| crystal | symmetry | case | functional | remark | average volume per atom [Å³/atom] | experiment |
|---|---|---|---|---|---|---|
| rhombohedral Br2IRb | R-3m, rhombohedral | +1.2% uniaxial strain parallel to [0001] | PBEsol | - | 53.1 | - |
| trigonal Al5GaN5Sb | P3m1, trigonal | - | rev-vdW-DF2 | - | 13.3 | - |
| monoclinic GeSi3TiZr | C2, monoclinic | +2.4% uniaxial strain parallel to [001] | PBEsol | - | 15.7 | - |
| cubic CoFeGaRu | F-43m, cubic | - | r2SCAN-L | - | 12.6 | - |
| tetragonal AsIn2P | P-4m2, tetragonal | - | PBEsol+D3(BJ) | - | 25.9 | - |
| trigonal CdHg5S5Se | P3m1, trigonal | - | PBEsol | - | 26.0 | - |
| cubic CsI6V | F-43m, cubic | - | PET-OMat-S (machine-learned potential) | - | 48.1 | - |
| hexagonal C2InMgSc4 | P-6m2, hexagonal | - | r²SCAN | - | 19.1 | - |
| triclinic C26H10N4 | P-1, triclinic | under an applied pressure of 4 GPa | rVV10 | doubtful: the cell isn't fully relaxed | 9.1 | C26H10N4 (P-1) at ambient pressure: volume = 12.45 Å³/atom (100 K, diffraction) |
| C8H16N2O8S2 | P-1 | -0.5% uniaxial strain along [001] | rVV10 | - | 9.0 | unstrained C8H16N2O8S2 (P-1): volume = 9.32 Å³/atom (295 K, diffraction) |
| monoclinic As3N5 | C2/c, monoclinic | - | r²SCAN | - | 15.3 | - |
| NbTi6Mo | P4/mmm | - | PBEsol | - | 16.3 | - |
| NiGa2P3 | Cm | - | PET-OMat-S (machine-learned potential) | - | 19.1 | - |
| orthorhombic Co3Ni | Pmmn, orthorhombic | - | PBEsol | - | 10.4 | - |
| orthorhombic C6H9FO4 | P212121, orthorhombic | - | r2SCAN+D3(BJ) | - | 8.6 | volume = 8.98 Å³/atom (150 K, diffraction) |
| hexagonal AsHf6P2 | P-62m, hexagonal | - | r²SCAN | - | 18.3 | - |
| cubic RhSn2 | Fm-3m, cubic | - | PBEsol | - | 21.0 | RhSn2 (I4/mcm): volume = 19.37 Å³/atom (diffraction) |
| tetragonal AsHf4Ni | P4/mcc, tetragonal | - | BEEF-vdW | - | 18.8 | - |
| orthorhombic O4SiZr | Pmmm, orthorhombic | - | MACE-MPA-0+D3(BJ) (machine-learned potential) | - | 10.7 | O4SiZr (I41/amd): volume = 10.95 Å³/atom (diffraction) |
| rhombohedral Mg2Pd9Sc | R-3m, rhombohedral | under an applied pressure of 4 GPa | PET-OMat-S (machine-learned potential) | - | 16.9 | - |
| orthorhombic Au3InSb2 | Cmcm, orthorhombic | - | PET-OMAD-S (machine-learned potential) | - | 22.7 | - |
| monoclinic Al2Ba3In4 | C2/m, monoclinic | under an applied pressure of 6 GPa | r²SCAN | - | 28.5 | - |
| LaMgHfAs3 | P21/m | - | PET-MAD-S 1.6 (machine-learned potential) | - | 23.6 | - |
| tetragonal Au2Ga2Sr | P4/nmm, tetragonal | under an applied pressure of 2 GPa | LDA | - | 20.0 | - |